Simulation summary

We ran PET-OMAD-S (machine-learned potential) on potassium fluorogermanate (K2GeF6) (No. 164) and found that its volume is 14.3 Å³/atom. When K2GeF6 (P-3m1) is measured, the volume is 14.13 Å³/atom (diffraction).
We ran GGA-PBE on the tin molybdenum oxide SnMoO4 (No. 65) (+1.5% isotropic strain within the (001) plane) and found that its density of states within about 0.2 eV of the Fermi level is 0.315 states/eV per atom, its spin polarisation near the Fermi level is 86.09 %, its largest spin moment on one atom is 1.677 μB, its energy relative to the unstrained cell is 4.376 meV/atom and its mean in-plane stress, positive in tension is 4.115 GPa.
When Al2Ga4P3Sb3 (No. 115) is calculated with SevenNet-0 (machine-learned potential), the volume is 24.8 Å³/atom.
We ran GGA-PBE on the scandium indium aluminum nitride Sc2InAlN4 (No. 156) and found that its electron effective mass is 0.25 m_e.
We ran GGA-PBE on the cobalt silver aluminum arsenide Co2Ag2AlAs (No. 156) (uniaxial [0001] strain of +1.5%) and found that its volume is 15.5 Å³/atom.
We ran GGA-PBEsol on ordered Zr0.2Ti0.8N (No. 12) and found that its shortest distance from Ti to its first shell of neighbours is 2.058 Å and its longest distance from Ti to its first shell of neighbours is 2.204 Å.
We ran GGA-PBEsol on Fe3Pd4Pt (I4/mmm) and found that its magnetic moment is 1.36 μB/atom.
When TaNbV4 (F-43m) (on the lattice of TaNbCr4) is calculated with LDA (VWN), the density of states within about 0.2 eV of the Fermi level is 1.313 states/eV per atom.
We ran PET-OMAD-S (machine-learned potential) on the gallium aluminum phosphide Ga2AlP3 (No. 8) (Cm ordering, 44% unlike pairs) and found that its volume is 20.2 Å³/atom.
When ordered Ge0.375Sn0.375Si0.25 (No. 8) (under an applied pressure of 3 GPa) is calculated with SCAN, the density of states at the Fermi level is 0.017 states/eV per atom.
When the copper cadmium tin oxide CuCdSn2O6 (No. 146) is calculated with r²SCAN, the magnetic moment is 0.10 μB/atom.
We ran r²SCAN on AsNb2O10Ta (No. 38) (remark: doubtful) and found that its hole mass (harmonic mean over directions) is 1.972 m_e.